Task: estimate the HSE06+D3(BJ) result for a two-dimensional structure of monoclinic WTa₂S₅Se in Cm, monoclinic (1-layer slab) (remark: doubtful: it includes the strain energy of another functional's geometry).
Answer: enthalpy of formation -0.9 eV per atom

Q: What does r²SCAN0 give for Mn substituting for Pt in PtN2 in Pa-3 (1 in 16)?
A: The theoretical largest Eg near the Fermi energy is 1.912 eV, the theoretical E_gap (HOMO-LUMO) is 1.912 eV, the total magnetization of the cell is 3 μB and the largest local magnetic moment (spin contribution) is 3.363 μB.

Q: What does PET-OMAD-S (machine-learned potential) give for the (112̄0) surface plane of trigonal rubidium lead thallium bromide (RbPbTlBr₆) in P312, trigonal (film 7.5 angstroms in thickness)?
A: The E_surf is 0.1 J/m^2.

Experimentally, LaCl3 (P63/m) has a formation enthalpy of -2.7753 eV/atom (298.15 K).
Q: What does DFT-HSE06 give for hexagonal LaCl₃ in P6₃/m, hexagonal?
A: The enthalpy of formation is -2.6 eV per atom.

When CdC2N2S2 (phase not stated) is measured, the formation enthalpy is 12.43 kcal/mol (298 K).
Q: What does DFT-r2SCAN give for monoclinic CdC₂N₂S₂ in C2/c, monoclinic?
A: The enthalpy of formation is 0.0 eV per atom.

Task: estimate the r²SCAN+rVV10 result for the (10-10) surface of YNi2In in P63/mmc (3.8 Å film).
Answer: work function φ 3.2 eV

Q: What does DFT-r2SCAN give for the tetragonal Mo-Al compound Mo₅Al₃(001) surface in I4/mcm, tetragonal (film 8.8 angstroms in thickness)?
A: The avg. NN distance rNN is 2.553 angstrom, the vertical distance between the film's topmost and bottommost nuclei is 7.298 angstrom and the minimum distance between any two atoms is 2.470 angstrom.

Task: estimate the rev-vdW-DF2 result for a (010)-oriented film of La-Bi compound La₃Bi₇ (about 13 Å thick, with arsenic in place of the outermost bismuth).
Answer: average DOS within approximately ±0.2 eV of the Fermi level 0.523 states/eV per atom

Task: estimate the r²SCAN+SOC result for the tetragonal Mo-Pt-Cu compound MoPt₃Cu₂(101) surface in P4/mmm, tetragonal (film 10.7 angstroms in thickness) (remark: doubtful: it includes the strain energy of another functional's geometry).
Answer: E_surf 2.2 J/m^2

Task: estimate the TM result for a neutral In vacancy in MgSc2In in Pmmm (32-atom cell, from the pure elements) (remark: doubtful: it includes the strain energy of another functional's geometry).
Answer: formation energy E_f 2.8 eV

Task: estimate the HSE06+D3(BJ) result for SnTiNb2S8 in C2 (remark: doubtful: the cell's symmetry or starting geometry may have kept it from a lower structure).
Answer: average DOS within approximately ±0.4 eV of the Fermi level 0.301 states/eV per atom

Q: What does r²SCAN+SOC give for a neutral V_Ta center (next to 4 Al and 8 Ta) in tetragonal Ta-Al compound Ta₂Al in I4₁/amd, tetragonal (24-atom host supercell, Al-rich regime) (remark: doubtful: it includes the strain energy of another functional's geometry)?
A: The formation energy E_f is 2.5 eV.

Q: What does HSEsol give for a N_S center in hexagonal MoSTe in P6₃mc, hexagonal (1 out of 8) (remark: doubtful)?
A: The total magnetization of the cell is 0.500 μB and the largest local magnetic moment (spin contribution) is 0.121 μB.

Q: What does r²SCAN+D3(BJ)-ATM give for monoclinic Cs₈SeCl₅Br₂ in P2/m, monoclinic (distant dopant pair) (remark: doubtful: it includes the strain energy of another functional's geometry)?
A: The binding energy Eb of the defect pair (negative for attraction) is 0.005 eV.

Task: estimate the r²SCAN+rVV10 result for BaOsF6 in R-3m (remark: doubtful: it includes the strain energy of another functional's geometry).
Answer: enthalpy of formation -2.8 eV per atom

Task: estimate the DFT-r2SCAN result for a neutral Vac_Li center (site 5 of 5) in monoclinic lithium vanadium fluoride (Li₃VF₆) in C2/c, monoclinic (pure-element reservoirs, 60-atom supercell).
Answer: formation energy E_f 3.7 eV

Task: estimate the PET-OMat-S (machine-learned potential) result for tetragonal Nb-Ru compound Nb₈Ru in I4/mmm, tetragonal.
Answer: enthalpy of formation -0.1 eV per atom

Q: What does SOGGA give for the (110) surface plane of cubic cesium tantalum bromide (Cs₂TaBr₆) in Fm3̄m, cubic (film 3.8 angstroms in thickness) (remark: doubtful: it includes the strain energy of another functional's geometry)?
A: The E_surf is 0.1 J/m^2.

Q: What does DFT-r2SCAN give for monoclinic Pt-Cu-Zn compound PtCuZn₃ in C2/c, monoclinic?
A: The average DOS within approximately ±0.2 eV of the Fermi level is 0.289 states/eV per atom.

Task: estimate the DFT-r2SCAN result for P substituting for B in YB6 in Pm-3m (1 in 48) (remark: doubtful).
Answer: ΔE_sub 3.5 eV

Task: estimate the DFT-HSE06 result for the trigonal Pt-Ni-Sn compound Pt₂Ni₃Sn₄(112̄0) surface in P3m1, trigonal (film 8.3 angstroms in thickness).
Answer: average DOS within approximately ±0.2 eV of the Fermi level 0.430 states/eV per atom

Task: estimate the DFT-PBEsol result for trigonal TiCsO₆I in P312, trigonal.
Answer: elastic tensor component C33 52.03 GPa, elastic tensor component C44 12.42 GPa, isotropic Poisson ratio (VRH) 0.320, longitudinal sound velocity vl (polycrystalline) 4.342 km s⁻¹, polycrystalline transverse sound velocity 2.236 km s⁻¹ and θD^el 287.9 K

Task: estimate the DFT-PBEsol result for CsK3In6 in I4mm.
Answer: calculated density 4.321 g/cm3, avg. NN distance rNN 3.163 angstrom, lattice parameter a 6.800 angstrom, c-axis length 15.61 angstrom, average bond length from Cs to its 12 closest atoms 3.974 angstrom and average bond length from K to its 12 closest atoms 3.969 angstrom

Experiment gives bulk TiIrGe (Pnma) a band gap of 0 eV (a metal, no gap).
Q: What does DFT-HSE06 give for the (010) surface plane of orthorhombic titanium iridium germanide (TiIrGe) in Pnma, orthorhombic (film 3.9 angstroms in thickness)?
A: The theoretical electronic band gap is 0.0 eV.